Calculated properties

| Crystal | Symmetry | System | Method | Remark | Result | experiment |
|---|---|---|---|---|---|---|
| hexagonal TiS | P63/mmc, No. 194 | uniaxial [0001] strain of +0.8% | PBEsol | - | lattice constant a 3.200 Å; lattice constant c 6.467 Å; density 4.630 g/cm³; mean distance to the nearest neighbour 2.455 Å; shortest distance from S to its first shell of neighbours 2.455 Å; longest distance from S to its first shell of neighbours 2.455 Å | unstrained TiS (NiAs type, P63/mmc): a = 3.3, c = 6.44 Å (X-ray diffraction); unstrained TiS (P63/mmc): density = 4.57 g/cm³ (x-ray) |
| ordered In0.5Ga0.5S | - | two-dimensional crystal | HSE03 | doubtful | ionization energy 6.89 eV | - |
| MgGa2GeN4 | I-4 | - | PBE | - | computed band gap 2.00 eV | - |
| InGa2N2As | P3m1 | - | PBE+SOC | - | density of states within about 0.2 eV of the Fermi level 0.110 states/eV per atom | - |
| hcp Co | P63/mmc, No. 194 | - | vdW-DF | - | volume 11.4 Å³/atom | volume = 11.07 Å³/atom (diffraction) |
| orthorhombic ScTaIn2 | Cmmm, No. 65 | - | PBEsol | - | volume 19.9 Å³/atom | - |
| WSSe | - | two-dimensional crystal, biaxial strain ε_∥ = -1.6% | GFN1-xTB (tight binding) | without LO-TO splitting | top optical phonon 430 cm-1 | - |
| MoN | P63/mmc | +3% shear strain between [11-20] and [1-100] | WC | - | density of states within about 0.2 eV of the Fermi level 0.398 states/eV per atom | - |
| orthorhombic VTa | Cmmm, No. 65 | - | PBE | - | density of states within about 0.2 eV of the Fermi level 1.719 states/eV per atom; mean Fermi velocity 3.858 10⁵ m/s | - |
| CdSn3O4 | P4mm | - | rev-vdW-DF2 | - | density 6.127 g/cm³; mean distance to the nearest neighbour 2.230 Å; lattice constant a 3.920 Å; lattice constant c 9.393 Å; mean distance from the Cd site to its 4 nearest neighbours 2.206 Å | - |
| Ti | P6/mmm | - | PW91 | - | volume 17.0 Å³/atom | Ti (P63/mmc): volume = 17.66 Å³/atom (diffraction) |
| Fe3PtPdNi | Pmm2 | - | PBEsol | doubtful: it includes the strain energy of another functional's geometry | energy of formation -0.07 eV/atom | - |
| NbReS4 | - | two-dimensional crystal | PBEsol | doubtful: the k-points may have missed a band edge, or a crossing of bands | mean electron mass 0.81 m_e | - |
| monoclinic ordered WS1.75Se0.25 | Pm, No. 6 | - | PBE+D3(BJ) | - | lattice constant a 5.486 Å; lattice constant b 3.169 Å; lattice constant c 12.23 Å; density 8.108 g/cm³; mean distance to the nearest neighbour 2.417 Å; β of the conventional cell 90.02 ° | - |
| monoclinic MgVAsO6 | Cm, No. 8 | pressure: 3 GPa | optB88-vdW | - | computed band gap 2.09 eV | - |
| GeHf2N4 | P21/m | - | PBEsol | - | lowest optical phonon at the zone centre (negative if imaginary) 60.28 cm⁻¹ | - |
| monoclinic ScTaAs2I2 | Pm, No. 6 | pressure: 1 GPa | PBE+D3(BJ) | - | lattice constant a 6.141 Å; lattice constant b 3.772 Å; lattice constant c 6.746 Å; density 6.690 g/cm³; mean distance to the nearest neighbour 2.650 Å; mean distance from the Sc site to its 3 nearest neighbours 2.681 Å | - |
| La4PdNiO8 | C2/m | at 1.5 GPa | PBE | not the ground state | volume 14.7 Å³/atom | - |
| wurtzite CdSe | P63mc | - | PET-OMAD-S (machine-learned potential) | - | volume 28.2 Å³/atom | volume = 28.05 Å³/atom (diffraction) |
| α-quartz SiO2 | - | +1% isotropic strain within the (0001) plane | PBE | - | volume 13.7 Å³/atom | unstrained SiO2 (P3221): volume = 12.56 Å³/atom (diffraction) |
| BN | - | sheet, +1.5% biaxial strain in its plane | PBEsol | - | mean distance to the nearest neighbour 1.467 Å; height between the outermost atoms 0.000 Å; shortest distance from B to its first shell of neighbours 1.467 Å; longest distance from B to its first shell of neighbours 1.467 Å | - |
| trigonal CdPbSbCl | P3m1, No. 156 | - | rev-vdW-DF2 | - | density of states within about 0.2 eV of the Fermi level 0.354 states/eV per atom | - |
| trigonal ReMoS2Te2 | P3m1, No. 156 | - | LDA | - | density of states within about 0.2 eV of the Fermi level 0.428 states/eV per atom | - |
| orthorhombic Ga2AlAs3 | Imm2, No. 44 | - | PET-OMAD-S (machine-learned potential) | without LO-TO splitting | top optical phonon 347 cm-1 | - |
| cubic Ca3SbN | Pm-3m, No. 221 | uniaxial [110] strain of -2% | PW91 | - | energy relative to the unstrained cell 3.612 meV/atom; uniaxial stress, positive in tension -2.461 GPa | - |
| trigonal ordered Si0.25Ge0.75 | P3m1, No. 156 | - | PBE | - | energy of formation 0.04 eV/atom | - |
| InSb | P4/mmm | - | LDA | - | density of states within about 0.2 eV of the Fermi level 0.502 states/eV per atom; mean Fermi velocity 9.789 10⁵ m/s | - |
| trigonal InGa5As3Sb3 | P3m1, No. 156 | - | PET-OMat-S+D3(BJ) (machine-learned potential) | - | energy of formation -0.14 eV/atom | - |
| GaAl2N3 | Cm | -0.75% biaxial strain in the (010) plane | PBEsol | - | longest distance from Al to its first shell of neighbours 1.899 Å; strain normal to the (010) plane 0.497 % | - |
| Ga5AlN6 | P31m | +1.5% biaxial strain in the (0001) plane | PBE | - | volume 11.8 Å³/atom | - |
| trigonal ordered TiS0.75SeTe0.25 | P3m1, No. 156 | - | MACE-MPA-0 (machine-learned potential) | doubtful: it includes the strain energy of another functional's geometry | energy of formation -1.02 eV/atom | - |
| orthorhombic TaNb4CN4 | Amm2, No. 38 | pressure: 12 GPa | r2SCAN | - | volume 10.6 Å³/atom | - |